Calculated properties

According to r2SCAN, SnAg2SrSe4 (No. 121) has a density of states within about 0.2 eV of the Fermi level of 0.018 states/eV per atom. According to BEEF-vdW, AlBi2TiO6 (No. 146) has a volume of 12.3 Å³ per atom. At the PBEsol level, SnK2BrI3 (No. 107) shows a volume of 45.9 Å³ per atom. According to r2SCAN-L, TaPt7 (C2/m) has a reflectance at 589 nm of 66.58 %, a refractive index at 589 nm of 3.293, an extinction coefficient at 589 nm of 4.581, a refractive index at 193 nm of 1.398 and an extinction coefficient at 193 nm of 1.797. At the HSE06 level, ScYCs2Se4 (No. 164) (+1.2% biaxial strain in the (11-20) plane) shows a calculated smallest direct gap of 3.132 eV, an energy relative to the unstrained cell of 2.084 meV/atom and a mean in-plane stress, positive in tension of 0.933 GPa. At the MACE-MPA-0 (machine-learned potential) level, Fe5PtPdNi (Amm2) (+1% biaxial strain in the (001) plane, other dimensions held) shows an energy relative to the unstrained cell of 2.711 meV/atom and a mean in-plane stress, positive in tension of 3.292 GPa. At the SCAN+rVV10 level, α-As2Te3 (C2/m) shows a calculated smallest direct gap of 0.550 eV. In the lab, it shows a band gap of 1.0 eV (monoclinic, 0 K). According to HSE12, IrCo7 (No. 123) (remark: doubtful: the cell isn't fully relaxed) has a net magnetic moment of 1.99 μB per atom. According to WC, COTe (No. 160) (remark: doubtful: it includes the strain energy of another functional's geometry) has a formation energy of -0.03 eV per atom. According to optB88-vdW, C19H14F6N2 (No. 2) (at 0.5 GPa) (remark: doubtful) has a hole mass (harmonic mean over directions) of 4.860 m_e. At the mTASK level, Pd3Te8 (No. 148) (+2.4% uniaxial strain along [0001]) shows a calculated band gap of 0.00 eV. At the MACE-MPA-0 (machine-learned potential) level, ZrSiO4 (No. 166) shows a volume of 9.7 Å³ per atom. In the lab, ZrSiO4 (I41/amd) shows a volume of 10.88 Å³/atom (diffraction).